{"compound": "mercury zinc selenide Hg2ZnSe3", "space_group": "P3m1", "method": "MACE-MPA-0 (machine-learned potential)", "ΔHf [eV/atom]": -0.4}
{"compound": "indium gallium nitride In5GaN6", "space_group": "P3m1", "system": "uniaxial [11-20] strain of -3%", "method": "PBEsol", "strain energy per atom [meV atom⁻¹]": 6.944, "uniaxial stress (tension positive) [GPa]": -4.983}
{"compound": "beta-silicon nitride", "method": "MACE-MPA-0+D3(BJ) (machine-learned potential)", "V/N [Å3/atom]": 10, "lab value": "volume = 10.40 Å³/atom (295 K, diffraction)"}
{"compound": "theta-alumina", "system": "under uniaxial strain of +2% in the [001] direction, other dimensions fixed", "method": "PBEsol", "static relative permittivity": 9, "lab value": "unstrained Al2O3 (amorphous): static permittivity = 9.8 (ac value)"}
{"compound": "ordered Mg0.25Hg0.75S", "space_group": "Amm2", "method": "PBE", "remark": "doubtful: the gap is so narrow that the bands may be inverted", "directionally averaged hole effective mass (harmonic mean) [m₀]": 0.107}
{"compound": "hafnium niobium chromium nitride Hf2Nb2CrN5", "space_group": "I4/mmm", "system": "ε_biax = +1.2% in the (001) plane", "method": "PET-OMat-S (machine-learned potential)", "strain energy per atom [meV atom⁻¹]": 4.650, "average of the two in-plane principal stresses (tension taken as positive) [GPa]": 5.451}
{"compound": "ZrGeO4 (zirconium germanate)", "space_group": "Cmmm", "method": "PBE", "remark": "doubtful: it includes the strain energy of another functional's geometry", "ΔHf [eV/atom]": -2.4}
{"compound": "TlGeI3", "space_group": "Pm-3m", "method": "PET-OMat-S (machine-learned potential)", "remark": "without LO-TO splitting", "highest-frequency Γ mode without LO–TO splitting [cm-1]": 59}
{"compound": "indium gallium scandium antimonide In2GaScSb4", "space_group": "P3m1", "method": "PBEsol", "V/N [Å3/atom]": 33}
{"compound": "titanium tantalum tungsten nitride TiTaW2N4", "space_group": "P3m1", "system": "pressure: 1.5 GPa", "method": "PBE", "V/N [Å3/atom]": 12}
{"compound": "SnGe2C2", "space_group": "R3m", "method": "PBE", "DOS within ~0.2 eV of EF [states/eV per atom]": 0.293}
{"compound": "InSbSe3", "space_group": "R3m", "system": "+1.5% biaxial strain in the (0001) plane, other dimensions held", "method": "LDA", "effective mass of electrons [m₀]": 0.30}